SevenNet-0 (machine-learned potential) gives MgF2 in Pa-3 (at 5 GPa) a mean atomic volume of 9.9 Å³/atom. As measured, MgF2 (P42/mnm) at ambient pressure has a volume of 10.73 Å³/atom (diffraction).

PET-MAD-S 1.6 (machine-learned potential) predicts that ordered In0.75Ga0.25P in Pmmm has an E_f of 0.21 eV/atom.

PBE predicts that Ba2YCu5S6 in C2/m (-1.5% biaxial strain in the (100) plane) has a longest center-to-vertex distance in the Y coordination polyhedron of 2.766 Å and a (100) out-of-plane strain of 1.383 %.

PBEsol predicts that PdCd3 in Pm-3m has an average DOS within approximately ±0.2 eV of the Fermi level of 0.305 states/eV per atom.

LAK predicts that Sc2OSeTe in P1 (remark: doubtful: it includes the strain energy of another functional's geometry) has a ΔE relative to the R3m configuration of -1.443 meV/atom.

PBEsol predicts that SiSe2 in P3121 (-0.5% biaxial strain in the (0001) plane) (remark: without LO-TO splitting) has a highest Γ-point phonon frequency of 431 cm^-1. Experiment gives unstrained SiSe2 (bulk chain structure of edge-sharing tetrahedra, Ibam) a highest zone-centre phonon of 515 cm⁻¹ (Raman).

PBE gives ordered AlAs0.5Sb0.5 in P3m1 (+2% uniaxial strain along [0001], other dimensions held) an E(ε) − E(0) of 3.866 meV/atom and a uniaxial stress σ (positive in tension) of 2.313 GPa.

PBE predicts that Sr4Sb2O in I4/mmm (on the lattice of Ba4Sb2O) (remark: without LO-TO splitting) has a highest Γ-point phonon frequency of 202 cm^-1.

PBE gives Cs2ZrCl3I3 in R3m (remark: doubtful) a conduction-band effective mass of 1.62 m_0.

PET-OMAD-S (machine-learned potential) gives BaTaTe3 in P63/mmc (remark: without LO-TO splitting) a highest Γ-point phonon frequency of 170 cm^-1.

PET-OMAD-S (machine-learned potential) gives filled skutterudite LaOs4Sb12 (at 8 GPa) a mean atomic volume of 22.1 Å³/atom.

r2SCAN predicts that Tl3AsSe3 in R3m has a mean atomic volume of 30.1 Å³/atom. In the lab, it shows a volume of 28.50 Å³/atom (diffraction).

r2SCAN predicts that Ta2O5 in Cmmm (+3% uniaxial strain along [100]) (remark: without LO-TO splitting) has a highest Γ-point phonon frequency of 852 cm^-1.

HSE06@PBE gives Si2N2O in Cmc21 (+2% uniaxial strain along [100], other dimensions held) a calculated Eg of 6.16 eV.

PBEsol predicts that Mg6CoNi2 in P2 (+2% biaxial strain in the (001) plane) has a mean atomic volume of 17.0 Å³/atom.

PET-OMat-S (machine-learned potential) predicts that Ta2VCN2 in Amm2 has a Voigt–Reuss–Hill shear modulus of 159.1 GPa and a polycrystalline Young's modulus (Hill) of 401.0 GPa.

r²SCAN+D3(BJ) gives Ga2AsBi in R3m (remark: doubtful: it includes the strain energy of another functional's geometry) an E_f of -0.14 eV/atom.

PET-MAD-S 1.6 (machine-learned potential) gives 3R-La2Ni7 (+2% biaxial strain in the (0001) plane) an E(ε) − E(0) of 7.639 meV/atom and a half-trace of the in-plane stress tensor (compression negative) of 4.105 GPa.

PBEsol predicts that RhAl5 in Amm2 (+1.5% uniaxial strain along [010]) has an a of 4.420 Å, a unit-cell parameter b of 3.007 Å, a c-axis length of 13.75 Å, a density of 4.321 g/cm^3, a mean nearest-neighbour (NN) spacing of 2.660 Å and a shortest Al–neighbor distance in the first coordination shell of 2.607 Å.

HSE06 predicts that TiSnGe2O8 in Cmmm has a calculated smallest valence-to-conduction band gap at the same k-point of 3.769 eV.

PBEsol+SOC gives GeSi2O6 in C222 a calculated Eg of 4.58 eV.

rev-vdW-DF2 gives TaMo2ReS8 in P2/m (at 4.5 GPa) an average DOS within approximately ±0.4 eV of the Fermi level of 0.466 states/eV per atom.

vdW-DF-C09 gives Ba2La2MnO6 in I4/mmm a largest single-site spin moment (m_max) of 3.399 Bohr magnetons.

PBE gives Ga2AlAs2Sb in Cm (-2.25% uniaxial strain along [001], other dimensions held) a calculated Eg of 0.52 eV.

SevenNet-l3i5 (machine-learned potential) predicts that Ta8C5 in R-3m has a bulk elastic modulus of 237 GPa.

PBEsol predicts that ordered Ga0.5Al0.5N in R-3m has a density of 5.841 g/cm^3, a mean nearest-neighbour (NN) spacing of 2.056 Å, an a of 2.927 Å, a c-axis length of 14.34 Å and a mean distance between the gallium site and the 6 closest atoms of 2.098 Å.

RPBE gives LaPd5 in P6/mmm (on the lattice of LaCo5) an average DOS within approximately ±0.2 eV of the Fermi level of 0.625 states/eV per atom.

PBE predicts that zinc blende GaP in F-43m (remark: without LO-TO splitting) has a highest Γ-point phonon frequency of 345 cm^-1. Experimentally, it has a highest zone-centre phonon of 364.8 cm⁻¹ (far-infrared ellipsometry).

PBE predicts that RuAg in P-6m2 (remark: doubtful) has a largest single-site spin moment (m_max) of 0.815 Bohr magnetons.

AM05 gives MoTaN2 in P-6m2 a mean atomic volume of 10.2 Å³/atom.

HSEsol predicts that InMnF3 in R3m has a calculated Eg of 3.62 eV.

TPSS predicts that InGa3Al2As6 in P3m1 has a mh* (harmonic average over directions) of 0.149 m_0.